Computed values

| Formula | Space group | Theory | Result | experiment |
|---|---|---|---|---|
| cubic Os-Hf-Sn compound Os₂HfSn | #225 | r²SCAN | formation energy per atom -0.3 eV atom⁻¹ | - |
| rhombohedral ScInSe₂ (scandium indium selenide) | #166 | r²SCAN | formation energy per atom -1.4 eV atom⁻¹ | - |
| cubic Ba₂AlTaO₆ (barium aluminum tantalum oxide) | #225 | GGA-PBE | modulus of rigidity 93.1 GPa; Young's modulus (Y) 234 GPa | - |
| trigonal PbOs₂O₆ (lead osmium oxide) | #162 | r²SCAN | volumetric mass density 9.04 g/cc; decomposition energy ΔEd (compound minus competing phases) 25 meV/atom; cohesive energy Ec 5.18 eV atom⁻¹ | - |
| monoclinic CsAsS₂ | #9 | r2SCAN with spin-orbit coupling | r2SCAN VBM valley splitting 10 meV | - |
| trigonal Cr₄Si₂N₇ | #164 | r²SCAN | volumetric mass density 4.84 g/cc; decomposition energy ΔEd (compound minus competing phases) 73 meV/atom; cohesive energy Ec 5.29 eV atom⁻¹; total DOS at the Fermi energy 0.44 per eV per atom | - |
| tetragonal BaRhPdAs₂ (barium rhodium palladium arsenide) | #139 | r²SCAN | formation energy per atom -0.9 eV atom⁻¹ | - |
| orthorhombic CsSi₂O₃N | #74 | r2SCAN+rVV10 | volume per atom 16 Å³ per atom | - |
| hexagonal K₂NpF₆ (potassium neptunium fluoride) | #189 | r²SCAN | formation energy per atom -3.6 eV atom⁻¹ | - |
| KSbP2S6 | P21 | r2SCAN+rVV10 | net magnetization 0.0 Bohr magnetons per atom | - |
| hexagonal MoFeP₂ (molybdenum iron phosphide) | #194 | r²SCAN | formation energy per atom -0.5 eV atom⁻¹ | - |
| hexagonal LaNiAs (lanthanum nickel arsenide) | #194 | r²SCAN | formation energy per atom -1.2 eV atom⁻¹ | - |
| tetragonal NaV₂F₆ (sodium vanadium fluoride) | #125 | r2SCAN+U | volume per atom 13 Å³ per atom | - |
| tetragonal LaUTe₄ (lanthanum uranium telluride) | #99 | r²SCAN | volume per atom 32 Å³ per atom | - |
| CuAl2-type Fe₂B | - | r²SCAN | maximum local magnetic moment 2.45 μ_B; μ_0M_s 1.97 T; unsigned degree of spin polarisation at EF 58 % | ordered moment = 1.9 μB (tetragonal CuAl2-type, for Fe), saturation magnetisation = 1.51 T (293 K) |
| hexagonal Hf-Fe compound HfFe₅ | #186 | r²SCAN | maximum local magnetic moment 3.12 μ_B; μ_0M_s 1.73 T; unsigned degree of spin polarisation at EF 10 %; energy gain of the FM state over the most stable alternative spin configuration 170 meV per magnetic atom | - |